Calculated properties

Compound	Space group	System	Functional	Remark	Calculated electronic band gap [eV]	measured
cubic boron antimonide	-	-	PBE	-	0.8	-
KIn(TeO₃)₂	Pnma, orthorhombic	geometry: r2SCAN	B3LYP	-	4.5	-
orthorhombic molybdic oxide	-	after r2SCAN+rVV10 structural relaxation	CAM-B3LYP	-	6.4	band gap = 2.8 eV (powder, diffuse reflectance)
monoclinic WO3	P21/c	on the r2SCAN structure	G₀W₀@PBE	-	3.0	band gap = 2.8 eV (monoclinic)
lawrencite (iron(II) chloride)	-	-	HSE06+D3	D3 may have made this false	3.5	-
Pb₂V₂O₅(SeO₃)₂	P1̄, triclinic	geometry: r2SCAN	CAM-B3LYP	-	6.7	Pb2V2O5(SeO3)2 (triclinic): band gap = 2.39 eV
lacunar spinel GaNb₄S₈	-	-	r²SCAN-L	-	0.0	band gap = 0.13 eV (cubic lacunar spinel, single crystal, 300 K, infrared reflectivity)
KPb₂Cl₅ (potassium lead chloride)	P2₁/c, monoclinic	-	r²SCAN+D3	it relaxed far from the starting structure	4.1	band gap = 4.79 eV (monoclinic)